Simulation summary

crystal & symmetry & functional & atomic volume [Å³/atom] & experiment \\
\hline
BaAgIn6 & P4/mmm & HSE06 hybrid DFT & 28.0 & - \\
rutile molybdenum dioxide & - & r2SCAN meta-GGA & 11.4 & volume 11.02 Å³/atom (diffraction) \\